Calculated properties

Task: estimate the r2SCAN meta-GGA result for Ca₂Sn₂P₃ (space group No. 166).
Answer: volume 24.6 Å³ per atom

Q: What does r2SCAN meta-GGA give for NaTiNSe (space group No. 59)?
A: The ρ_calc is 4.18 g cm⁻³ and the energy of cohesion is 4.73 eV per atom.

Task: estimate the r2SCAN meta-GGA result for LaY₃Be₂O₈ (space group No. 4).
Answer: formation energy from the elements -3.53 eV per atom

Task: estimate the DFT (PBE) result for RbCrTe₃ (space group No. 194).
Answer: volume 33.9 Å³ per atom

Task: estimate the r²SCAN+U result for Cr(SO₄)F (space group No. 15).
Answer: ρ_calc 3.36 g cm⁻³

Q: What does r2SCAN meta-GGA give for TiCuSi (space group P-62m)?
A: The shear modulus μ is 100 GPa and the Young's modulus E is 246 GPa.

Q: What does HSE06 hybrid DFT give for NaMnSb (space group No. 129)?
A: The net magnetic moment μ is 0.00 μ_B/atom.

Task: estimate the G0W0 from r²SCAN (with r²SCAN's spin-orbit coupling added) result for Mg₃OsH₆ (space group No. 38).
Answer: computed Eg^dir (G0W0+SOC) 3.16 eV and computed energy difference between the lowest direct and fundamental quasiparticle gaps (G₀W₀ including spin–orbit coupling) 0.68 eV

Q: What does DFT (PBE) give for MgCoRh₂ (space group No. 225)?
A: The formation energy from the elements is -0.12 eV per atom.

Q: What does r²SCAN+U+V (U and V by linear response) give for VCl₂ (vanadium(II) chloride) (space group No. 34) (element: V)?
A: The largest magnetic moment on any atom calculated with r2SCAN+U+V is 2.56 μ_B.

Q: What does r2SCAN meta-GGA give for La3In (space group I4/mmm) (remark: the magnetic order is undecided)?
A: The highest magnetic moment on any atom is 0.16 μ_B, the saturation magnetic polarisation Js is 0.06 T, the absolute value of the spin polarization at EF is 18 % and the magnetic energy difference ΔE = E_other − EFM (lowest-energy other order) is 1.4 meV per magnetic atom.

Q: What does DFT (PBE) give for Sc3Hf (space group Pm-3m)?
A: The ρ_calc is 5.50 g cm⁻³, the formation energy ΔEcp relative to the most competing phases is 77 meV/atom, the energy of cohesion is 4.62 eV per atom and the electronic DOS g(EF) is 1.71 per eV per atom.

Q: What does r2SCAN meta-GGA give for CsInO₂ (space group No. 129)?
A: The volume is 20.3 Å³ per atom.

Q: What does r2SCAN meta-GGA give for ordered CoGe₀.₂₅Si₀.₇₅ (space group No. 146)?
A: The formation energy from the elements is -0.34 eV per atom.

Q: What does r2SCAN meta-GGA give for SnMo3Se3 (space group P63/m)?
A: The net magnetic moment μ is 0.00 μ_B/atom.

Q: What does r2SCAN meta-GGA give for Al₂Ti₂O₇ (space group No. 12)?
A: The volume is 10.4 Å³ per atom.

Task: estimate the DFT (PBE) result for Fe₂O₃ (iron(III) oxide) (space group No. 152).
Answer: volume 14.5 Å³ per atom
Experiment gives Fe2O3 (R-3c) a volume of 10.06 Å³/atom (diffraction).

Q: What does GW (G0W0 from r²SCAN) give for AgCoP₂Se₆ (space group No. 163) (start: r²SCAN)?
A: The computed electronic band gap is 0.98 eV.

Q: What does r²SCAN+rVV10 give for PbC₂O₄ (lead oxalate) (space group No. 2)?
A: The computed electronic band gap is 3.11 eV.

Task: estimate the HSEsol result for K₂PdSe₂ (space group No. 71).
Answer: computed electronic band gap 1.67 eV

Task: estimate the r²SCAN+rVV10 result for Eu₂BrF₃ (space group No. 164) (remark: the magnetic order is undecided).
Answer: highest magnetic moment on any atom 6.74 μ_B, saturation magnetic polarisation Js 1.52 T and magnetic energy difference ΔE = E_other − EFM (lowest-energy other order) 0.0 meV per magnetic atom

Q: What does r2SCAN meta-GGA give for MnZnAs (space group No. 129)?
A: The volume is 16.1 Å³ per atom.

Task: estimate the r²SCAN+rVV10 result for Ag₃Au₂In₅Se₁₀ (space group No. 1).
Answer: shear modulus μ 11 GPa and Young's modulus E 30 GPa

Task: estimate the r2SCAN meta-GGA result for Ni3TeO6 (space group R-3).
Answer: highest magnetic moment on any atom 1.63 μ_B, saturation magnetic polarisation Js 0.00 T and magnetic energy difference ΔE = E_other − EFM (lowest-energy other order) -21 meV per magnetic atom
As measured, Ni3TeO6 (R3) has an ordered moment of 1.93 μB (for Ni, taken as equal on the three Ni sites, at 1.5 K, by neutron diffraction, on a powder).

Q: What does r²SCAN+rVV10 give for Na₃BaNbO₅ (space group No. 12)?
A: The bulk modulus B0 is 72 GPa.

Q: What does HSE06 hybrid DFT give for CaCO₃ (calcium carbonate) (space group No. 190)?
A: The net magnetic moment μ is 0.00 μ_B/atom.

Q: What does HSE06, on r²SCAN+rVV10's cells give for Cs₂PtI₂Cl₄ (space group No. 139)?
A: The HSE06 gap pressure coefficient ∂Eg/∂p is -210.4 meV per GPa and the derivative of the HSE06 energy gap with respect to the logarithm of the volume is 4.42 eV.

Q: What does r²SCAN+rVV10 give for K2HfS3 (space group P63/mcm)?
A: The volume is 25.5 Å³ per atom.

Q: What does DFT (PBEsol) give for Zr10Fe10Si10H9 (space group P-4)?
A: The highest magnetic moment on any atom is 0.43 μ_B, the saturation magnetic polarisation Js is 0.02 T, the absolute value of the spin polarization at EF is 8 % and the magnetic energy difference ΔE = E_other − EFM (lowest-energy other order) is 5 meV per magnetic atom.

Q: What does HSE06 hybrid DFT give for Ag2Te4IBr (space group P1)?
A: The computed lowest direct bandgap is 1.87 eV.

Task: estimate the HSE06 hybrid DFT result for K2GeF6 (space group Fm-3m).
Answer: computed lowest direct bandgap 8.84 eV

Task: estimate the r2SCAN meta-GGA result for Pt3Tl4Bi2 (space group I4/mcm).
Answer: shear modulus μ 21 GPa and Young's modulus E 59 GPa